Simulation summary

Compound  Space group  Method  Volume per atom [Å3/atom]  experimental value
InScO3  R-3  SevenNet-l3i5+D3(BJ) (machine-learned potential)  12.4  -
Li2SO  P63mc  GGA-PBEsol  12.1  -
hcp titanium  -  GGA-PBE  17.3  volume = 17.66 Å³/atom (diffraction)
Cd3ZnS4  P-43m  Stillinger-Weber (force field)  23.5  -